| crystal | space group | case | measured | method | remark | result |
|---|---|---|---|---|---|---|
| intermetallic InLa2 | I4/mmm | - | - | r²SCAN | - | basal-plane ρλ 11.57 10⁻¹⁶ Ω m²; ρ0 × λ (∥ c) 15.80 10⁻¹⁶ Ω m² |
| boron monoselenide | R-3m | +1.6% biaxial strain in the (0001) plane | - | HSE06+D3(BJ) | - | volume per atom 15.8 A^3/atom |
| GaIn3P3As | Amm2 | - | - | SevenNet-0 (machine-learned potential) | - | volume per atom 25.6 A^3/atom |
| ZnMg2SSe2 | Cmc2_1 | - | - | r²SCAN | - | static εr 7.4 |
| Ti2MoC2Si | P63mc | - | - | WC | doubtful: it includes the strain energy of another functional's geometry | enthalpy of formation -0.74 eV atom⁻¹ |
| lanthanum yttrium vanadium oxide LaYV2O8 | I-4m2 | - | - | SevenNet-0+D3(BJ) (machine-learned potential) | - | vt (polycrystal) 2.867 km s⁻¹; elastic-constant Debye temperature TD 394.6 K |
| stannite copper cadmium germanium selenide | - | +1.6% uniaxial strain along [100] | unstrained Cu2CdGeSe4 (tetragonal stannite, I-42m): band gap 1.2 eV (single crystal, 300 K, optical absorption) | BEEF-vdW | - | computed VBM–CBM gap 0.00 eV |
| Pb2Au2LiNaTe4 | P2 | -1% uniaxial strain along [100] | - | r²SCAN | - | lowest ω_opt(Γ) (< 0 if imaginary) 19.39 1/cm |
| intermetallic NbCu3 | Pm-3m | - | - | rVV10 | without LO-TO splitting | top zone-centre optical mode 189 1/cm |
| intermetallic Zr4WCr | P4/mmm | - | - | GGA-PBEsol | - | volume per atom 18.9 A^3/atom |
| Na3AuO | Pm-3m | +3% biaxial strain in the (001) plane, other dimensions held | - | GGA-PBEsol | without LO-TO splitting | top zone-centre optical mode 372 1/cm |
| 27R-SiC | R3m | +1.5% uniaxial strain along [1-100] | unstrained SiC (4H, P63mc): band gap 3.26 eV (below 5 K) | SOGGA | - | computed VBM–CBM gap 1.69 eV |